First-principles data

B2 ScPt (space group Pm-3m, cubic) was studied in DFT-r2SCAN, where its bulk modulus equals 151 GPa.
Within DFT-r2SCAN, GaAl2BN4 (space group P42/mmc, tetragonal) is found to have an average volume per atom of 11.2 Å³ per atom.
Mn4IrAl (space group Amm2, orthorhombic) was studied in DFT-r2SCAN, where its average volume per atom equals 14.0 Å³ per atom.
Within PBEsol+DMFT at 600 K with a fixed double counting, CoPdCu3Zn3 (space group R3m, rhombohedral) (double counting: fixed, bands: pbesol, kelvin: 600) is found to have a magnetic-ion PDOS normalized to the total DOS at the poorer DMFT gap edge (0 when the gap is absent or determined by a wide band) of 0.00 %.
CoThCl6 (space group P2/c, monoclinic) was studied in r²SCAN+U+rVV10, where its ρ equals 4.25 g/cc and its energy relative to competing phases equals 59 meV atom⁻¹.
Within DFT-r2SCAN, Nb2NiAl3 (space group P63/mmc, hexagonal) is found to have a bulk modulus of 169 GPa.
delafossite CuAlO2 (space group R-3m) was studied in r²SCAN+U, where its average volume per atom equals 9.9 Å³ per atom. Experiment gives CuAlO2 (R-3m) a volume of 10.04 Å³/atom (diffraction).
Within DFT-r2SCAN, the (110) facet of YMnScS4 (space group Imma, orthorhombic) is found to have a specific surface energy of 0.58 J/m2.
SrSiF6 (space group R-3, rhombohedral) was studied in PBE0, where its average volume per atom equals 16.3 Å³ per atom.
KSbTeO6 (space group P312, trigonal) was studied in r²SCAN+rVV10, where its magnetic moment equals 0.00 μ_B/atom.
Within DFT-r2SCAN, Co4Zn (space group R-3m, rhombohedral) is found to have a ρ of 8.94 g/cc, an energy relative to competing phases of 59 meV atom⁻¹, an E_coh of 4.04 eV/atom and a Fermi-level density of states of 0.51 per eV per atom.
CoAl3O6 (space group R32) was studied in r²SCAN, at 300 K with vibrations, where its mean atomic volume at T = 300 K (r²SCAN, lattice vibrations included) equals 8.58 Å³ per atom.
Within DFT-PBEsol, the (11-20) facet of Zr3O (space group P6222, hexagonal) is found to have a work function φ of 3.97 eV.
Al3CO2 (space group P3, trigonal) was studied in r²SCAN+rVV10, where its energy relative to competing phases equals 128 meV atom⁻¹ and its Fermi-level density of states equals 0.05 per eV per atom.
Within r²SCAN+rVV10, GeSiN2S (space group C2) is found to have a ρ of 3.66 g/cc and an energy relative to competing phases of 64 meV atom⁻¹.
Within DFT-r2SCAN, CaIr5Si3 (space group P21/m, monoclinic) is found to have an average volume per atom of 15.1 Å³ per atom.
Within DFT-r2SCAN, CsRaAs (space group F-43m) is found to have a formation energy per atom of -0.78 eV/atom.
Within r²SCAN+rVV10, MgSnSb2 (space group R3m) is found to have a magnetic moment of 0.00 μ_B/atom.
Within DFT-PBEsol, Ba3Os5O15 (space group P4/mbm, tetragonal) is found to have a magnetic moment of 0.00 μ_B/atom.
RbNdTc2O6 (space group R3, rhombohedral) was studied in DFT-r2SCAN, where its ρ equals 6.94 g/cc.
Within DFT-PBEsol, the (100) surface of Nb2V10Au3Hg (space group Pmmm) is found to have a specific surface energy of 2.31 J/m2.
Y2CoTi2N5 (space group Cm) was studied in DFT-r2SCAN, where its computed energy band gap equals 0.00 eV.
Within HSE06+D3, HfSbSiSe6 (space group P-1) is found to have an average volume per atom of 24.9 Å³ per atom.
Within DFT-r2SCAN, Sr2SbF (space group C2/m, monoclinic) is found to have a magnetic moment of 0.00 μ_B/atom.
Within DFT-r2SCAN, V7Tc7Ni3Al4B14 (space group Amm2) is found to have an average volume per atom of 9.9 Å³ per atom.
Sm2Mn2Co15 (space group R-3m, rhombohedral) (j: 0.5, double counting: fixed, bands: r2scan, kelvin: 600) was studied in r²SCAN+DMFT at 600 K with J = 0.5 eV and a fixed double counting (remark: 4f levels left out), where its magnetic-ion PDOS normalized to the total DOS at the poorer DMFT gap edge (0 when the gap is absent or determined by a wide band) equals 0.00 %.
Within r²SCAN+rVV10, Zn4As2Se (space group P-4m2, tetragonal) is found to have a ρ of 5.65 g/cc, an energy relative to competing phases of 12 meV atom⁻¹ and an E_coh of 2.59 eV/atom.
CrGa (space group Pnma) was studied in DFT-r2SCAN, where its magnetic moment equals 0.00 μ_B/atom.
Within PBEsol+DMFT at 600 K with a fixed double counting, Mg3Fe3SnGe2 (space group Pmmn, orthorhombic) (double counting: fixed, bands: pbesol, kelvin: 600) is found to have a magnetic-ion PDOS normalized to the total DOS at the poorer DMFT gap edge (0 when the gap is absent or determined by a wide band) of 0.00 %.
Within DFT-HSE06, Li2Mn2GeO5 (space group Cmc21, orthorhombic) is found to have a computed energy band gap of 2.17 eV.
Within DFT-r2SCAN, Cu2RhTiO6 (space group P-1, triclinic) (remark: the magnetic order is undecided) is found to have a magnetic moment of 0.10 μ_B/atom.
Within DFT-r2SCAN, InSi3N5 (space group Cc) is found to have a formation energy per atom of -0.88 eV/atom.